compound; symmetry; case; theory; remark; result; observed
BaSr2CaS4; Cmmm, No. 65; -; MS0; -; volume per atom 28.0 Å³/atom; -
NbSO; Pm, No. 6; -; rVV10; -; "N(E) within ~0.4 eV of EF 0.482 states/eV per atom; ω_max(Γ) of the simulation cell 535.1 cm⁻¹"; -
rhombohedral Bi; -; -1.5% uniaxial strain along [1-100]; r2SCAN meta-GGA; -; volume per atom 36.6 Å³/atom; unstrained Bi (R-3m): volume = 35.39 Å³/atom (diffraction)
RuPt3; Pm-3m, No. 221; -; HSE06 hybrid DFT; without LO-TO splitting; highest optical phonon frequency at Γ 196 cm⁻¹; -